r2SCAN meta-GGA predicts that Mn₂Ni₉Pd (No. 123) has a calculated band gap of 0.00 eV.
HSE06 hybrid DFT predicts that Li₃InBr₆ (No. 15) has a calculated band gap of 3.91 eV.
HSE06 hybrid DFT predicts that ReOF4 (C2/c) has a calculated band gap of 3.07 eV.
HSE06 hybrid DFT gives CaAg₂Sn (No. 225) a calculated band gap of 0.00 eV.
HSE06 hybrid DFT gives CoTiF6 (R-3) a calculated band gap of 3.93 eV.
HSE06 hybrid DFT predicts that SrRh(BO₃)₂ (No. 148) has a calculated band gap of 1.26 eV.
GW (G0W0 from r2SCAN) predicts that BaVF₆ (No. 2) has a calculated band gap of 3.85 eV.
HSE06 hybrid DFT gives LiAgS (Cmme) a calculated band gap of 2.64 eV.
HSE06 hybrid DFT predicts that Ca₃IrIn₃Sn₂ (No. 189) has a calculated band gap of 0.00 eV.
HSE06 hybrid DFT predicts that InPS₄ (No. 112) has a calculated band gap of 3.26 eV. In the lab, InPS4 (I-4) shows a band gap of 3.44 eV.
r2SCAN meta-GGA predicts that SrCa₂Zn (No. 99) has a calculated band gap of 0.00 eV.
r2SCAN+rVV10 predicts that CsNaTlBr₃ (No. 11) has a calculated band gap of 3.85 eV.